Simulation summary

rhombohedral Br6Cs4Pb
functional: DFT-LDA
highest phonon at Γ with LO-TO splitting: 135 cm⁻¹

zinc blende AlAs
functional: HSE06+D3
Debye temperature: 405 K
experiment: Debye temperature 417 K (cubic, 300 K)

Ni2O4Si spinel
functional: MS2
computed least direct gap: 2.71 eV

honeycomb IrLi2O3
functional: PBEsol, at 300 K with vibrations, on the crystal relaxed again in that
volume: 9.1 Å³/atom

calcite-type CCoO3
functional: vdW-DF-cx, Reuss's bound, as under hydrostatic pressure
bulk modulus: 126 GPa
experiment: bulk modulus 125 GPa

rock salt CHf
functional: B3LYP
lattice constant a: 4.679 Å
experiment: a = 4.64 Å (powder, X-ray diffraction)

Al5Co2 (P6_3/mmc, hexagonal)
functional: HSE
Debye temperature: 643 K
experiment: Debye temperature 601 K (single crystal, calorimetric, relaxation calorimetry)

NaCl-type IK
functional: r²SCAN+D4
isotropic shear modulus: 6.91 GPa
isotropic Young's modulus: 17.6 GPa
isotropic Poisson's ratio: 0.275
elastic constant C11: 32.6 GPa
elastic constant C12: 3.2 GPa
elastic constant C13: 3.2 GPa
experiment: shear modulus 6.21 GPa, Young's modulus 14 GPa, Poisson's ratio 0.29 (isotropic average of measured elastic constants), C11 27.6 GPa (295 K), C12 4.5 GPa (cubic, single crystal, 300 K)

Rb3Sb2Br9 (P-3m1)
functional: HSEsol
computed least direct gap: 2.30 eV
experiment: optical gap 2.48 eV (at an unstated temperature)

CsCl-type AgLa
functional: DFT-LDA
elastic constant C33: 73.0 GPa
elastic constant C44: 24.4 GPa
elastic constant C66: 24.4 GPa
experiment: C44 20.9 GPa (270 K, elastic constant measurement)

fluorite-type AuGa2
functional: vdW-DF-cx
formation energy: -0.21 eV/atom

GeP4Rb4Se12 (Pca2_1, orthorhombic)
functional: r²SCAN0
volume: 31.8 Å³/atom
experiment: volume 30.18 Å³/atom (293 K, diffraction)

O13V6 (C2/m, monoclinic)
functional: PBE+U
isotropic shear modulus: 64.4 GPa
isotropic Young's modulus: 169 GPa
isotropic Poisson's ratio: 0.314
elastic constant C11: 269 GPa
elastic constant C12: 125 GPa
elastic constant C13: 83.2 GPa

scheelite-type CaMoO4 (I4_1/a, tetragonal), on the r2SCAN structure
functional: DD-RSH-CAM with spin-orbit coupling
computed least direct gap: 6.42 eV
experiment: band gap 4.76 eV (single crystal, optical absorption edge)

BaLa2O5Zn (I4/mcm, tetragonal)
functional: PBE+D3
lattice constant a: 6.881 Å
lattice constant c: 11.600 Å
experiment: a = 6.91, c = 11.598 Å (diffraction)

orthorhombic FeO3Y (Pnma, orthorhombic)
functional: r²SCAN
remark: the highest polar mode's
TO phonon at Γ: 545 cm⁻¹

A15 Nb3Sn (Pm-3n)
functional: AM05
bulk modulus: 179 GPa
experiment: bulk modulus 165 GPa (A15, 35 K, adiabatic)

LiFePO4 (Pnma)
functional: rVV10
formation energy: -2.05 eV/atom
experiment: formation enthalpy -1616 kJ/mol, or -2.393 eV/atom (triphylite, 298 K)

CuIn3K2Se6 (C2/c, monoclinic)
functional: MS2
volume: 29.4 Å³/atom
experiment: volume 28.88 Å³/atom (293 K, diffraction)

rock salt EuTe
functional: r²SCAN+D4
volume: 34.8 Å³/atom
experiment: volume 35.68 Å³/atom (diffraction)

fcc Pt
functional: DFT-LDA
magnetic moment: 0.00 μB/atom

ClFeO (Pmmn, orthorhombic)
functional: r²SCAN+D3
volume: 16.3 Å³/atom
experiment: volume 16.47 Å³/atom (diffraction)

chromite (Cr2FeO4)
functional: RPBE
volume: 10.9 Å³/atom
experiment: volume 10.50 Å³/atom (diffraction)

CeWO4Cl (Pc)
functional: PBE+D3
spin moment of Ce: 0.83 μB